formula & symmetry & system & functional & remark & result & lab value \\
\hline
CsCuSe & Cmcm & +2.4% uniaxial strain along [100] & HSE06 & - & calculated VBM–CBM gap 2.7 eV & - \\
Cd2SSe & P3m1 & - & Stillinger-Weber (force field) & - & cell volume per atom 26 A^3/atom & - \\
In₆Te₃SeS₂ & P1 & - & r²SCAN+D3(BJ) & - & cell volume per atom 29 A^3/atom & - \\
CaLaSbTe & R3m & - & LAK & - & calculated VBM–CBM gap 0.8 eV & - \\
Sr3PdAl3Ge2 & P-62m & - & PBEsol & - & cell volume per atom 22 A^3/atom & - \\
CdAu₂Sn & Pm & - & HSE06 & - & calculated VBM–CBM gap 0.0 eV & - \\
Zr₃Ti₆C₂N & C2/m & - & PET-MAD-S 1.6 (machine-learned potential) & - & bulk elastic modulus 127 GPa & - \\
W₂RuPt & Pmmm & - & MACE-MPA-0 (machine-learned potential) & - & polycrystalline shear modulus in the Voigt-Reuss-Hill approximation 152.5 GPa; Hill Young's modulus EH 392.4 GPa; VRH Poisson's ratio 0.286; aggregate compressional wave velocity VP 5.327 km s⁻¹; transverse acoustic velocity vT in polycrystalline form 2.915 km s⁻¹; Debye temperature (elastic) 389.4 K & - \\
Sn₃Te₂Se & R32 & - & PET-OMat-S (machine-learned potential) & - & ΔEf -0.2 eV/atom & - \\
MgCdSSe & P3m1 & (0001)-plane biaxial strain: +3%, cell clamped out of plane & GW (G0W0 from r²SCAN) & - & calculated VBM–CBM gap 2.5 eV & - \\
NaAgZnSnS4 & I-4 & - & LDA & - & bulk elastic modulus 56 GPa & - \\
Al₇NP₃As₃ & R3m & - & r2SCAN & - & electron effective mass 0.26 m0 & - \\
NaMoTl₂F₆ & Fm3̄m & (111)-plane biaxial strain: +2%, cell clamped out of plane & LDA & - & total magnetic moment per atom 0.3 Bohr magnetons per atom & - \\
YPb2BiO6 & C2/m & - & LDA & - & harmonic average of the effective mass of holes over crystal directions 1.258 m0 & - \\
RbGeH₂ & C2 & - & r2SCAN & - & a 11.81 Å; lattice constant b 5.444 Å; c-axis lattice parameter 8.119 Å; ρ 2.685 g/cm³; mean distance to the closest neighbouring atom 1.922 Å; conventional unit-cell parameter β 130.6 ° & - \\
TiNb2CN2 & I4mm & - & r2SCAN & - & ΔEf -1.2 eV/atom & - \\
Ba₂NCl & R3̄m & - & LDA & - & lowest zone-centre optic mode frequency (negative when imaginary) 70.41 cm^-1 & - \\
GaAl₅Sb₃As₃ & P3m1 & - & r2SCAN & - & cell volume per atom 26 A^3/atom & - \\
Cs₂SiClBr₅ & I4mm & - & PBEsol & without LO-TO splitting & ω_max(Γ) 388 cm^-1 & - \\
HgBe₃S₂Se₂ & Pmm2 & (001)-plane biaxial strain: +1.6%, cell clamped out of plane & HSE06 & - & calculated VBM–CBM gap 2.4 eV & - \\
TeO₃ & R3̄c & - & r2SCAN & - & cell volume per atom 11 A^3/atom & volume 11.27 Å³/atom (diffraction) \\
FeNi2Te4 & C2/m & at 2.5 GPa & PBEsol & without LO-TO splitting & ω_max(Γ) 225 cm^-1 & - \\
PtNi₅ & P6̄m2 & (0001)-plane biaxial strain: +1.5%, cell clamped out of plane & PBEsol & - & total magnetic moment per atom 0.6 Bohr magnetons per atom & - \\
TiHfGaAl & Pmmm & - & MACE-MPA-0 (machine-learned potential) & - & lowest zone-centre optic mode frequency (negative when imaginary) 113.6 cm^-1 & - \\